- tetragonal MgFeO2 in I41/a: r2SCAN+U volume per atom 9.8 Å^3/atom
- PrB2O4Br in P-1: GGA-PBE volume per atom 14.3 Å^3/atom
- MnGeP2 in I-42d: r²SCAN volume per atom 20.6 Å^3/atom
- tetragonal OsOCl3 in P42/mnm: r2SCAN+rVV10 volume per atom 20.6 Å^3/atom
- LiPbBO3 in P-1: r²SCAN volume per atom 14.7 Å^3/atom
- rhombohedral ordered CsI0.8Br0.2 in R-3m: r2SCAN+rVV10 volume per atom 45.2 Å^3/atom
- body-centered tetragonal lithium nitridoborate: r²SCAN volume per atom 9.2 Å^3/atom [experiment: Li3BN2 (P42/mnm): volume 9.45 Å³/atom (diffraction)]
- AuCu3-type YSn3: GGA-PBE volume per atom 26.4 Å^3/atom
- hexagonal Ba3HfSnS7 in P63: r2SCANh volume per atom 29.7 Å^3/atom
- monoclinic YNiMnO4 in P21: r2SCAN+U+rVV10 volume per atom 10.6 Å^3/atom
- tetragonal LaRhPtGeSi in P4/nmm: r²SCAN volume per atom 18.5 Å^3/atom
- VRe3 in Pm-3n: GGA-PBE volume per atom 14.8 Å^3/atom